When a neutral Sb vacancy (6-fold site) in Ba2HgSb2 (Cmc21) (30-atom cell) is calculated with DFT-r2SCAN, the calculated widest band gap in the vicinity of the Fermi level is 0.393 eV and the calculated E_gap (HOMO-LUMO) is 0.000 eV. We ran DFT-PBEsol on triclinic Mg2MnI3Br3 (P1, no. 1) and found that its magnetization M is 0.56 Bohr magnetons per atom. As measured, VOF3 (P21/c) has a volume of 13.02 Å³/atom (183 K, diffraction). We ran HSE06+D3 on orthorhombic vanadium oxytrifluoride (Cmc2_1, no. 36) and found that its mean atomic volume is 13.8 Å³ per atom. When a (0001)-oriented film of Mg4PdAu2 (about 15 Å thick (on the ordered crystal's own axes), with Cd for the outermost Mg) is calculated with DFT-HSE06, the density of states within about 0.2 eV of the Fermi energy is 0.288 states/eV per atom. We ran r²SCAN+SOC on P substituting for S (5-fold site) in SnGe3S2Te2 (Pm) (1 in 8) (remark: doubtful: it includes the strain energy of another functional's geometry) and found that its substitutional energy is 1.09 eV. We ran DFT-HSE06 on cubic MgScPdNi (F-43m, no. 216) and found that its density of states within about 0.4 eV of the Fermi energy is 0.490 states/eV per atom. When a (100)-oriented film of CoCu2Al4 (about 12 Å thick (on the ordered crystal's own axes), with Mg for the outermost Al) is calculated with DFT-r2SCAN, the calculated energy gap is 0.00 eV. We ran DFT-PBEsol on the point defect C(O) (site 1 of 4) in orthorhombic lanthanum tantalate (Cmc2_1, no. 36) (6.25% C) and found that its calculated E_gap (HOMO-LUMO) is 0.747 eV. We ran HLE17 on a (100)-oriented film of TaIr2Ga (about 8 Å thick ({110} on the underlying tetragonal axes)) and found that its workfunction is 5.30 eV. We ran DFT-r2SCAN on tetragonal Pd2AuGa2(100) (P4/mbm, no. 127) (7.1 Å film) (remark: doubtful) and found that its density of states within about 0.2 eV of the Fermi energy is 0.447 states/eV per atom. We ran DFT-PBEsol on the (100) surface of VGeSb (P4/nmm) (3.6 Å film) and found that its workfunction is 4.39 eV. We ran DFT-r2SCAN on Cr3Si-type Nb3Si and found that its density of states within about 0.4 eV of the Fermi energy is 1.032 states/eV per atom. When rhombohedral Pb2CdSnSe4(11-20) (R3m, no. 160) (6.3 Å film) is calculated with HSE12, the calculated energy gap is 0.82 eV. When bulk NiBi (B8_1, P63/mmc) is measured, the band gap is 0 eV (a metal, no gap). When orthorhombic nickel bismuthide(100) (Cmcm, no. 63) (3.7 Å film) is calculated with DFT-PBEsol, the calculated energy gap is 0.00 eV. When tetragonal TiAu8 (I4/mmm, no. 139) is calculated with DFT-r2SCAN, the mean atomic volume is 17.4 Å³ per atom. When tetragonal RhCoP(100) (P4/nmm, no. 129) (3.5 Å film) is calculated with DFT-HSE06, the density of states within about 0.2 eV of the Fermi energy is 0.277 states/eV per atom, the near-E_F spin polarization is 20.80 % and the largest local spin magnetic moment μ_spin is 1.591 μB. We ran HSE12s on orthorhombic Mo2Si3C5(010) (Imm2, no. 44) (22.9 Å film) and found that its density of states within about 0.2 eV of the Fermi energy is 0.245 states/eV per atom. When orthorhombic AgCu(001) (Cmmm, no. 65) (12.4 Å film) is calculated with DFT-PBEsol, the density of states within about 0.2 eV of the Fermi energy is 0.307 states/eV per atom. When monoclinic InAl4As3Sb2(100) (C2, no. 5) (4.7 Å film) is calculated with HSEsol, the ionization energy is 5.13 eV. When the point defect Ca(Pt) (4-fold site) in trigonal diplatinum silicide (P31m, no. 157) (1 in 18) is calculated with DFT-HSE06, the density of states within about 0.4 eV of the Fermi energy is 0.207 states/eV per atom. We ran DFT-r2SCAN on hexagonal SrCuGe (P6_3/mmc, no. 194) and found that its density of states within about 0.4 eV of the Fermi energy is 0.643 states/eV per atom. We ran DFT-r2SCAN on the point defect v(Sb)^× (site 1 of 7) in rhombohedral InAl6Sb7 (R3m, no. 160) (42-atom cell, from the pure elements) and found that its defect formation enthalpy ΔH_f is 4.00 eV. We ran DFT-r2SCAN on the point defect v(Mo)^× (site 4 of 4) in tetragonal TaMo3 (P4/mmm, no. 123) (32-atom cell, Ta-rich) and found that its defect formation enthalpy ΔH_f is 3.52 eV. When tetragonal Fe8Pt (I4/mmm, no. 139) is calculated with DFT-PBEsol, the calculated energy gap is 0.00 eV. When the point defect F(i)^× in orthorhombic BaLaNO (Pmc2_1, no. 26) (32-atom cell) is calculated with DFT-r2SCAN, the largest local spin magnetic moment μ_spin is 0.131 μB. We ran r²SCAN+rVV10 on Hf substituting for Zr in ZrPdTe4 (P-3m1) (1 in 4) and found that its density of states within about 0.4 eV of the Fermi energy is 0.373 states/eV per atom. We ran DFT-r2SCAN on the (110) surface of fluorite-type PtSn2 (Fm-3m) (6.8 Å film) and found that its density of states within about 0.2 eV of the Fermi energy is 0.609 states/eV per atom. When tetragonal RuPtNi2Al4(110) (P4mm, no. 99) (10.6 Å film) is calculated with optB86b-vdW (remark: doubtful: it includes the strain energy of another functional's geometry), the γ_surf is 1.82 J/m2. When the point defect Ni(Al)^× in orthorhombic NbCo3Ni3Al (Amm2, no. 38) (32-atom cell, from the pure elements) is calculated with DFT-PBEsol, the defect formation enthalpy ΔH_f is 1.51 eV. We ran DFT-r2SCAN on a (001) film of WMoIrAg (about 10 Å thick (on the ordered crystal's own axes), with Ru for the outermost Mo) and found that its workfunction is 4.74 eV. When cubic MgMnAu2 (Fm-3m, no. 225) is calculated with DFT-PBEsol, the enthalpy of formation is -0.27 eV/atom. When orthorhombic Sc4CP2(010) (Pbam, no. 55) (10.3 Å film) is calculated with DFT-PBEsol, the workfunction is 2.90 eV.